Calculated properties

Rb2AgIrCl6 (I4/m); GGA-PBEsol; V/N 24.6 Å³/atom
Mg6GeO8 (Fm-3m), -3% (001) biaxial strain; rigid-ion Morse (force field); V/N 9.8 Å³/atom
C2HgN2Se2 (P2_1/c); rVV10; V/N 21.5 Å³/atom
AuCuIn2Se4 (I-4); AM05+U; V/N 25.7 Å³/atom
NbPt3 (Fmmm); HSE; V/N 15.5 Å³/atom [experiment: NbPt3 (P21/m): volume = 15.35 Å³/atom (diffraction)]
Ba2LaPt3Sn3 (R32); GGA-PBEsol; V/N 26.8 Å³/atom
LaY3 (P-6m2); vdW-DF2; V/N 35.6 Å³/atom
half-Heusler LiInGe (F-43m); optB88-vdW; V/N 22.5 Å³/atom
Fe2Co2PtNi (P4/mmm); r²SCAN; V/N 12.1 Å³/atom
Hf2Si3C5 (I-4m2); MACE-MPA-0 (machine-learned potential); V/N 12.5 Å³/atom
Hf2Nb2CN2 (Imm2); BEEF-vdW; V/N 13.0 Å³/atom
BaSrNi2O6 (Fm-3m); PET-OMat-S (machine-learned potential); V/N 12.6 Å³/atom
CoRh2In (Fm-3m); LDA; V/N 14.0 Å³/atom
Lu3SeP2 (Immm); WC; V/N 20.8 Å³/atom
AgInSb (P4/nmm); AM05; V/N 24.7 Å³/atom
HfAu2Ga (P4/mmm); HSE; V/N 18.3 Å³/atom
HfSb2 (P4/nmm); GGA-PBEsol; V/N 23.5 Å³/atom [experiment: HfSb2 (Pnnm): volume = 24.00 Å³/atom (diffraction)]
RbNaZn2As2 (P-3m1); r²SCAN; V/N 24.8 Å³/atom
MgRuIrGe (F-43m); TM; V/N 13.8 Å³/atom
Au4ZrS4 (I-42m); SCAN+rVV10; V/N 21.9 Å³/atom
Sn2Ge3 (R-3m); PET-MAD-S 1.6 (machine-learned potential); V/N 27.9 Å³/atom
Mg3Ti3In2 (Amm2); HSE; V/N 19.5 Å³/atom
Ti2RuSi2 (P4/mbm); GGA-PBEsol; V/N 14.3 Å³/atom
LiCu2PSe4 (I-42m); HSE; V/N 21.5 Å³/atom